Simulation summary

1. GaAl2F9 in P4/mmm, -1.5% uniaxial strain along [110]: PBEsol atomic volume 13 Å^3/atom
2. Heusler FeCo2In, -2% [111] uniaxial strain: PBEsol atomic volume 13 Å^3/atom; vs experimental value: unstrained FeCo2In (Fm-3m): volume 11.67 Å³/atom (diffraction)
3. rhombohedral HfCuTeSe in R3m, P = 8 GPa: MACE-MPA-0 (machine-learned potential) atomic volume 20 Å^3/atom
4. rhombohedral ordered Ge0.2Si0.8 in R3m: PBEsol atomic volume 21 Å^3/atom
5. rhombohedral Hf3RuN4 in R-3m: vdW-DF-cx atomic volume 11 Å^3/atom
6. M'-YTaO4 in P2/c, biaxially strained by +1.5% in the (100) plane: PBEsol atomic volume 12 Å^3/atom; vs experimental value: unstrained YTaO4 (P2/c): volume 12.25 Å³/atom (diffraction)
7. monoclinic ordered Sn0.375Si0.125Ge0.5 in Cm, biaxially strained by -1% in the (001) plane: r²SCAN atomic volume 26 Å^3/atom
8. HfTiZr2S8 in C222: AM05 atomic volume 22 Å^3/atom